With rVV10, we obtain for TiSnSe4 (space group P2/m) a mean spacing of the layers of 5.980 Å.
Calculations on the (100) facet of Rh5Ru (space group C2/m) (d_slab = 5.7 Å) with DFT-PBE yield a theoretical band gap of 0.0 eV.
Calculations on TiHfO4 (space group C2/m) with MACE-MPA-0 (machine-learned potential) yield a volume of 14 Å³ per atom.
Calculations on Bi(Sb) in AgSbI4 (space group P3m1) (sublattice concentration 1/4) with PBE+D3(BJ) (remark: doubtful: the average over energy may be far from the value at the Fermi level itself, and can even change the other way) yield a density of states within about 0.4 eV of the Fermi level of 0.436 states/eV per atom.
Calculations on the (100) facet of SnSi2Ge3 (space group I-4m2) (6.1-Å-thick slab passivated with hydrogen) with DFT-PBE yield an electron affinity of 3.4 eV.
Experimentally, bulk TlBr (Pm-3m) has a smallest direct gap of 3.05 eV (optical). Calculations on the (001) facet of NaCl-type TlBr (d_slab = 10.2 Å) with PBE0@PBE yield a theoretical smallest direct gap of 4.153 eV.
Calculations on S substituting for N (site 1 of 5) in YSc3AlN5 (space group R3m) (1 in 15) with r2SCAN+D3(BJ) yield a theoretical widest gap near the Fermi level of 0.415 eV and a theoretical gap between filled and empty levels of 0.000 eV.
With DFT-PBE, we obtain for a slab cut parallel to the (101) plane of MgLiN (approximately 12 Å thick, with Ag on the outermost Li sites) (remark: doubtful: the gap is so narrow that the bands may be crossed or inverted) a theoretical band gap of 0.1 eV.
Calculations on CrAg3O4Br (space group P4/nmm) with PET-MAD-S 1.6 (machine-learned potential) yield an elastic constant C44 of 6.02 GPa, a highest zone-centre vibration of the computed cell of 838.3 cm⁻¹, a Poisson's ratio (Hill average) of 0.425, a longitudinal speed of sound in a polycrystal of 3.488 km/s, a transverse speed of sound in a polycrystal of 1.261 km/s and an elastic Debye temperature of 167.6 K.
Calculations on the (100) surface of rutile VO2 (space group P42/mnm) (9.2 Å film) with SevenNet-0 (machine-learned potential) yield a surface energy of 0.6 J/m².
With DFT-PBEsol, we obtain for neutral Sn(Se) (site 6 of 7) in Ga4SnSe7 (space group Pc) (24-atom simulation cell) a mean outward shift of the defect site's first shell of neighbours of -0.236 Å and a largest shift of a host atom of 0.800 Å.
With DFT-r2SCAN, we obtain for Sn substituting for Al (site 1 of 2) in Hg3Al2S6 (space group R3) (1 in 6) a lattice constant a of 7.045 Å, a lattice constant c of 19.17 Å, a mean distance from the doped site to its 4 nearest neighbours of 2.617 Å and a change in volume per atom of 1.677 %.
With DFT-PBE, we obtain for the (010) facet of Al3CuTi2 (space group Cm) (d_slab = 3.8 Å) a mean distance to the nearest neighbour of 2.527 Å, a distance between the film's outermost nuclei of 2.560 Å and a shortest distance between two atoms of 2.398 Å.
Calculations on the (100) facet of Ga5P2As3 (space group Imm2) (d_slab = 5.9 Å) with PBEsol+D3(BJ) yield an electron affinity of 4.9 eV.
Calculations on a neutral Al vacancy (next to 8 Al and 4 Ni) in NiAl3 (space group Cmmm) (32-atom cell) with DFT-PBE yield a density of states within about 0.4 eV of the Fermi level of 0.413 states/eV per atom.
Calculations on InGaAl2Sb4 (space group P3m1) with DFT-PBEsol yield a lattice constant a of 4.404 Å and a lattice constant c of 14.50 Å.
Calculations on Ga(Si) (site 2 of 3) in V2Si3C5 (space group P3m1) (sublattice concentration 1/12) with PET-OMat-S (machine-learned potential) yield a substitution energy of 1.5 eV.
Calculations on the (11-20) surface of Lu2PBi (space group R-3m) (8.0 Å film) with DFT-PBE yield a theoretical band gap of 0.0 eV.
Calculations on Cd3ZnMg2O6 (space group Cm) with DFT-PBEsol yield a transverse speed of sound in a polycrystal of 2.221 km/s and an elastic Debye temperature of 311.2 K.
Experiment gives SiC (24-layer polytype, R3m) a volume of 10.37 Å³/atom (diffraction). With Tersoff (force field), we obtain for SiC (space group P3m1) a volume of 11 Å³ per atom.
When SnS (Pnma) is measured, the smallest direct gap is 1.3 eV (orthorhombic). Calculations on herzenbergite (SnS) with DFT-HSE06 yield a theoretical smallest direct gap of 1.605 eV.
With PBE+D4, we obtain for the (11-20) facet of CuPt-ordered GaInSb2 (d_slab = 4.5 Å) (remark: doubtful: it includes the strain energy of another functional's geometry) a surface energy of 0.5 J/m².
With DFT-PBE, we obtain for Li2N2S3O3 (space group C2) (remark: doubtful: it includes the strain energy of another functional's geometry) an energy of formation of -0.4 eV per atom.
As measured, GaN (P63mc) has a band gap of 3.39 eV (300 K). With DFT-PBEsol, we obtain for GaN a theoretical widest gap near the Fermi level of 1.900 eV and a theoretical gap between filled and empty levels of 1.900 eV.